How well do first-principles methods describe YSeH (P-6m2)?

Lattice constant c: calculated: r²SCAN 3.918 Å; GGA-PBE 3.917 Å; HSE 3.895 Å; GGA-PBEsol 3.846 Å | expt.: 3.888 Å
Lattice constant a: calculated: HSE 3.825 Å; GGA-PBE 3.844 Å; GGA-PBEsol 3.789 Å; r²SCAN 3.839 Å | expt.: 3.833 Å